{"formula": "K₃GaF₆", "sg": "Fm-3m, #225", "xc": "r²SCAN", "density [g/cm^3]": 3.04, "E_compound − E_competing phases [meV/atom]": 24, "atomisation energy per atom [eV atom⁻¹]": 4.10}
{"formula": "Y₂SeS₂", "sg": "Pnma, #62", "xc": "HSE", "calculated min. direct gap [eV]": 1.45}
{"formula": "MgZr₃O", "sg": "Cmcm, #63", "xc": "r²SCAN", "ΔE_f [eV atom⁻¹]": -1.14}
{"formula": "HfMn₂Ga₅", "sg": "I4/mmm, #139", "xc": "r²SCAN", "incompressibility [GPa]": 99}
{"formula": "Sc₂Ni₃Ga₅ (132) surface", "sg": "Cmc2₁, #36", "case": "spin polarisation off", "xc": "r²SCAN", "specific surface energy [J/m2]": 1.41}
{"formula": "Li₄Sr₃P₄ (100) surface", "sg": "Immm, #71", "xc": "r2SCAN+rVV10", "specific surface energy [J/m2]": 1.02}
{"formula": "Zr3Ir", "sg": "I-42m", "case": "(100) surface", "xc": "r²SCAN", "specific surface energy [J/m2]": 1.84}
{"formula": "Mn₂CuB₂", "sg": "Cmmm, #65", "xc": "r²SCAN", "cell volume per atom [Å³ per atom]": 9.6}
{"formula": "ZrCr2", "sg": "Cmcm", "experiment": "ZrCr2 (Fd-3m): volume 15.65 Å³/atom (diffraction)", "xc": "r²SCAN", "cell volume per atom [Å³ per atom]": 16.6}
{"formula": "Zr₃Cu₃C (100) surface", "sg": "Fd-3m, #227", "xc": "r²SCAN", "specific surface energy [J/m2]": 2.11}
{"formula": "C₁₄H₁₂O₃N₄", "sg": "P2₁, #4", "xc": "G0W0@r2SCAN, before the exciton", "calculated fundamental gap from G0W0 without electron–hole interaction [eV]": 3.77}
{"formula": "L21 Co₂ZnGe", "xc": "r²SCAN", "cell volume per atom [Å³ per atom]": 11.5}
{"formula": "Gd₃CuO₆", "sg": "P-1, #2", "xc": "r²SCAN", "cell volume per atom [Å³ per atom]": 13.4}
{"formula": "SrPt₄Ge₂", "sg": "P4₂/mnm, #136", "xc": "the RPA on formation and cohesion (on r2SCAN's orbitals)", "RPA atomization energy per atom [eV atom⁻¹]": 5.18, "E_f (RPA) [eV atom⁻¹]": -0.67}
{"formula": "Pd₃S₈ (10-11) surface", "sg": "R-3, #148", "xc": "r²SCAN", "specific surface energy [J/m2]": 0.31}
{"formula": "Sr₃Sc₄O₉", "sg": "R3, #146", "xc": "diffusion Monte Carlo on cohesion (with LDA's fixed nodes, against r2SCAN)", "DMC correction to the cohesive energy [eV atom⁻¹]": -0.10}